Calculated properties

MgAl2O4 spinel (Fd-3m) (on the r2SCAN structure) was studied in PBE0, where its calculated min. direct gap equals 7.93 eV.
Within r2SCAN-L, NaSb (P21/c) is found to have a calculated min. direct gap of 0.83 eV. In experiments on it, the band gap is 0.82 eV.
gold monoselenide (C2/m) was studied in B3LYP (remark: it relaxed far from the starting structure), where its calculated min. direct gap equals 2.48 eV.
Within LC-ωPBE, Pb3(B3O7)(NO3) (Pnma) (on the r2SCAN structure) is found to have a calculated min. direct gap of 9.59 eV.
iron trigallide (P4_2/mnm) (structure relaxed at the r²SCAN level) was studied in hybrid DFT (HSE06), where its calculated min. direct gap equals 1.54 eV.
Within B3LYP, chalcopyrite copper thiogallate is found to have a calculated min. direct gap of 2.18 eV. In the lab, CuGaS2 (I-42d) shows a band gap of 2.38 eV (chalcopyrite, 298 K).
scheelite strontium tungsten oxide was studied in r2SCAN+rVV10, corrected for spin-orbit coupling, where its calculated min. direct gap equals 4.90 eV.
Within HSEsol, chalcopyrite copper indium disulfide is found to have a calculated min. direct gap of 1.27 eV. When it is measured, the band gap is 1.5 eV (optical absorption and thermoreflectance).
zinc-blende magnesium monosulfide was studied in DFT-PBEsol, where its calculated min. direct gap equals 3.32 eV.
Within CAM-B3LYP, Hg3Se2Br2 (C2/m) (r2SCAN+rVV10 optimized structure) is found to have a calculated min. direct gap of 4.99 eV. Experimentally, Hg3Se2Br2 (C2/m) has a band gap of 2.22 eV (direct).
Cs2NaBiCl6 (Fm-3m) (on the r2SCAN+rVV10 structure) was studied in r2SCANh, where its calculated min. direct gap equals 4.97 eV.
jalpaite (Ag3CuS2) (structure relaxed at the r²SCAN level) was studied in HISS, where its calculated min. direct gap equals 1.38 eV. Experimentally, Ag3CuS2 (I41/amd) has an optical gap of 1.05 eV (jalpaite, I41/amd, optical reflectance).
Within an optimally tuned hybrid with spin-orbit coupling, tetragonal scheelite bismuth vanadium tetraoxide (structure relaxed at the r²SCAN level) is found to have a calculated min. direct gap of 3.26 eV.
Cd4P2I3 (Pbca) (r2SCAN+rVV10 optimized structure) was studied in r2SCAN0, where its calculated min. direct gap equals 3.32 eV.
eulytite (bismuth orthosilicate) was studied in SCAN, where its calculated min. direct gap equals 4.46 eV. Experiment gives it an optical gap of 4.35 eV (single crystal, transmission cut-off wavelength).
double perovskite tricalcium tungstate was studied in vdW-DF-cx, where its calculated min. direct gap equals 3.41 eV.
KTA (Pna2_1) was studied in HSEsol, where its calculated min. direct gap equals 4.98 eV. Experimentally, KTiO(AsO4) (Pna21) has an optical gap of 3.15 eV (along c, polarized transmission).
Within HSEsol, wolframite nickel tungsten oxide is found to have a calculated min. direct gap of 4.01 eV. Experiment gives NiWO4 (P2/c) a smallest direct gap of 3.0 eV (nanostructure, UV-Vis-NIR absorbance).
Within vdW-DF2, B20 osmium monosilicide is found to have a calculated min. direct gap of 0.44 eV. As measured, OsSi (P213) has a band gap of 0.34 eV (cubic FeSi type, 300 K).
Within r2SCANh, dineodymium tritelluride (Pnma) (remark: 4f levels left out) is found to have a calculated min. direct gap of 0.60 eV. In experiments on Nd2Te3 (Th3P4 type, I-43d), the band gap is 0.6 eV.
inverse spinel ferrous orthotitanate (Imma) was studied in r2SCANh, where its calculated min. direct gap equals 0.65 eV. In experiments on Fe2TiO4 (Fd-3m), the band gap is 2.12 eV.
thallium bismuth ditelluride (R-3m) (r2SCAN+rVV10 optimized structure) was studied in B3LYP, where its calculated min. direct gap equals 1.08 eV.
tellurium(IV) iodide (I4_1/amd) was studied in DFT-PBEsol, where its calculated min. direct gap equals 1.51 eV.
Within r2SCAN+D3, Pb2Nb2O3(SeO3)4 (C2/c) is found to have a calculated min. direct gap of 3.04 eV.